Q: What does r2SCAN+rVV10 give for potassium molybdenum oxide (K$_{2}$Mo$_{4}$O$_{13}$) (space group P-1, No. 2)?
A: The bulk elastic modulus is 37 GPa.

Task: estimate the r2SCAN+rVV10 result for thallium praseodymium mercury telluride (TlPrHgTe$_{3}$) (space group P6$_{3}$mc, No. 186).
Answer: bulk elastic modulus 36 GPa

Q: What does r2SCAN meta-GGA give for Cs$_{6}$BiTeF (space group F-43m, No. 216)?
A: The bulk elastic modulus is 11 GPa.

Task: estimate the r2SCAN meta-GGA result for ZrNiCu$_{4}$ intermetallic (space group F-43m, No. 216).
Answer: bulk elastic modulus 165 GPa

Q: What does r2SCAN meta-GGA give for Be$_{4}$GaNTe$_{4}$ (space group I-4, No. 82)?
A: The bulk elastic modulus is 66 GPa.

Q: What does DFT (PBE) give for scandium tin boride (Sc$_{3}$SnB$_{5}$) (space group P-6m2, No. 187)?
A: The bulk elastic modulus is 138 GPa.

In the lab, CoSi (P213) shows a bulk modulus of 207 GPa.
Q: What does r2SCAN meta-GGA give for B20 cobalt monosilicide (space group P2$_{1}$3, No. 198)?
A: The bulk elastic modulus is 247 GPa.

Task: estimate the r2SCAN meta-GGA result for CmTa$_{4}$C$_{5}$ (space group C2/m, No. 12).
Answer: bulk elastic modulus 260 GPa

Q: What does r2SCAN meta-GGA give for BaAl$_{2}$NF$_{5}$ (space group Immm, No. 71)?
A: The bulk elastic modulus is 103 GPa.

Q: What does r2SCAN meta-GGA give for MoBeB (space group P63/mmc)?
A: The bulk elastic modulus is 263 GPa.

Task: estimate the r2SCAN meta-GGA result for calcium zinc arsenide (CaZn$_{2}$As$_{2}$) (space group P-3m1, No. 164).
Answer: bulk elastic modulus 65 GPa

Q: What does r2SCAN meta-GGA give for lithium beryllium silicate (Li$_{2}$BeSiO$_{4}$) (space group Pc, No. 7)?
A: The bulk elastic modulus is 116 GPa.

Task: estimate the r2SCAN meta-GGA result for LuCoBeSi (space group Cmc21).
Answer: bulk elastic modulus 116 GPa

Task: estimate the r2SCAN+rVV10 result for Ac$_{2}$ThO$_{4}$Br$_{2}$ (space group I4/mmm, No. 139).
Answer: bulk elastic modulus 64 GPa

Q: What does r2SCAN meta-GGA give for EuYbGa$_{4}$ intermetallic (space group P-6m2, No. 187)?
A: The bulk elastic modulus is 59 GPa.

Q: What does r2SCAN meta-GGA give for YCuGe (space group P63/mmc)?
A: The bulk elastic modulus is 96 GPa.